r2SCAN predicts that LiFeIr2 in Fm-3m has a mean atomic volume of 12.6 Å³/atom.

r2SCAN gives Li₈Al₂S₇ in P1̄ a mean atomic volume of 18.7 Å³/atom.

r2SCAN gives ZrTaSi in I4/mmm a mean atomic volume of 18.1 Å³/atom.

r2SCAN+U gives VP₂O₇ in C2/c a mean atomic volume of 12.1 Å³/atom. Measurements on VP2O7 (C2/c) find a volume of 12.21 Å³/atom (diffraction).